DFT results

Measurements on MnBi2Te4 (R-3m) find a volume of 31.69 Å³/atom (diffraction). At the PBE+D3(BJ) level, rhombohedral manganese bismuth telluride (MnBi₂Te₄) (R-3m, no. 166) shows a cell volume per atom of 30.5 Å^3/atom.
At the LDA level, orthorhombic platinum palladium silicide (PtPdSi₂) (Pmc2₁, no. 26) shows an average DOS within approximately ±0.2 eV of the Fermi level of 0.249 states/eV per atom.